DFT results

[r²SCAN] Ca2MgPt4Zn3 [P-4m2]: volume = 18.7 Å³/atom
[r²SCAN+U+rVV10] Ag₂Cl₉CrRb₃ [No. 164]: volume = 25.5 Å³/atom
[r²SCAN] Ca₂Pd₄Si₃Sn [No. 115]: volume = 18.6 Å³/atom
[r²SCAN] Li2O2 [Immm]: volume = 8.4 Å³/atom; vs expt.: Li2O2 (P63/mmc): volume 8.37 Å³/atom (diffraction)
[r²SCAN] Hf2Pd [Fd-3m]: volume = 19.9 Å³/atom; vs expt.: Hf2Pd (I4/mmm): volume 19.48 Å³/atom (diffraction)
[r²SCAN] Pd₇Zr [No. 225]: volume = 15.5 Å³/atom
[r²SCAN+rVV10] AlNb₄Se₄Te₄ [No. 216]: volume = 25.4 Å³/atom
[r²SCAN+rVV10] Ca8As3PI4 [R-3m]: volume = 30.1 Å³/atom